Computed values

Compound, Symmetry, Case, experiment, Theory, Result
SrNa₂O₂, "P3̄m1, No. 164", -, -, G0W0 with the Bethe-Salpeter equation (from r2SCAN), theoretical G0W0+BSE optical gap 4.66 eV; lowest direct exciton energy (G0W0+BSE) 4.66 eV; theoretical excitonic binding energy entering the optical bandgap 0.53 eV
Ta₂TiC₃, "Immm, No. 71", -, -, r2SCAN, theoretical energy band gap 0.00 eV
α-Ga₄GeO₈, "C2/m, No. 12", -, -, Boltzmann equation in r2SCAN, "relative coherence contribution to the lattice thermal conductivity at 300 K (BTE, r2SCAN) 2.36 %; κL,max/κL,min at 300 K (r2SCAN, BTE) 2.43; minimum over directions of the lattice thermal conductivity κl at 300 K from r2SCAN Boltzmann transport 9.30 W/(m K); average phonon linewidth-to-frequency ratio at 300 K from the Boltzmann transport equation with r2SCAN 1.39 %; lattice thermal conductivity (κxx + κyy + κzz)/3 at 300 K (r2SCAN, BTE) 15.03 W/(m K); mean phonon thermal conductivity κph at 300 K and 20 nm grain size calculated with the r2SCAN functional 5.41 W/(m K)"
La6ZrO12, R-3, -, -, "r2SCAN, with independent particles", k_film(248 nm) 0.08; n_film(248 nm) 2.46
Cd₄CsAs₃, "P4/mmm, No. 123", -, "volume = 27.29 Å³/atom (200 K, diffraction)", HSE06, average volume per atom 28.4 Å³/atom
Cr₃Li₂SbO₈, "P6₃mc, No. 186", -, -, r2SCAN+U, density 4.93 g/cm3; energy relative to competing phases -22 meV atom⁻¹
Sr₃P₄, "Fdd2, No. 43", -, -, "strained cells' levels (r2SCAN, without spin-orbit coupling)", DP constant for holes 2.0 eV
Tb2Ni3Si5, Ibam, -, -, r2SCAN, phonon-limited resistivity at 300 K along the most conductive direction (r2SCAN) 18.99 μΩ·cm
Tl3RhF6, Fm-3m, -, -, r2SCAN+rVV10, magnetization M 0.00 Bohr magnetons per atom
Ni₃Ta₂Se₈, "Pbam, No. 55", -, -, "AMSET without the carriers' screening of phonons (r2SCAN's bands fitted to HSE06's, with spin-orbit coupling)", "POP share of the total hole scattering rate at 300 K (pure crystal) 90 %; p-type power factor anisotropy at 300 K (AMSET, best-axis peak over worst-axis value at the same doping) 1.5; maximum p-type power factor along the best axis at 300 K from AMSET 28.7 μW/(cm K²); AMSET electrical conductivity at 300 K for a hole concentration of 10¹⁹ cm⁻³ 87 S/cm; AMSET-calculated mobility at 300 K for a hole concentration of 10¹⁹ cm⁻³ 54 cm² V⁻¹ s⁻¹"
WVMg₂O₆, "P1, No. 1", -, -, derived from displacements and Berry phases for the dielectric response (r2SCAN+U+rVV10), wavenumber of the lowest infrared-active vibration 200 cm^-1
MoTiN₂, "Pmmn, No. 59", (001) surface, -, r2SCAN, work function Φ 3.68 eV